{"compound": "Sn5SSe4", "space_group": "I4/mmm", "system": "(001) slab, 14.8 Å thin film", "method": "r2SCAN", "electron affinity [eV]": 3.78}
{"compound": "4H-metallic silver", "space_group": "P63/mmc", "system": "(11-20) slab, 4.3 Å thin film", "method": "HSE03", "calculated band gap [eV]": 0.00, "observed": "bulk Ag (Fm-3m): band gap 0 eV (a metal, no gap)"}
{"compound": "antiperovskite rubidium auride oxide", "system": "nitrogen incorporated on the oxygen sublattice, 1 in every 7 substituted", "method": "optB88-vdW", "remark": "doubtful: the moment doesn't fit the electron count, so bands are partly filled on this k-mesh", "net spin moment of the cell [μB]": 1.197, "largest spin moment on one atom [μB]": 1.186}
{"compound": "Cs3RbCu2P2", "space_group": "Pm", "system": "neutral antisite copper on the phosphorus sublattice (10-fold site), 32-atom supercell, referenced to the pure elements", "method": "mBEEF", "remark": "doubtful: it includes the strain energy of another functional's geometry", "formation energy [eV]": 3.50}